Ni3Ga4 (Ia-3d): calculated and measured properties

Volume
- lab: 13.27 Å³/atom (diffraction)
- calculated, r²SCAN: 13.02 Å³/atom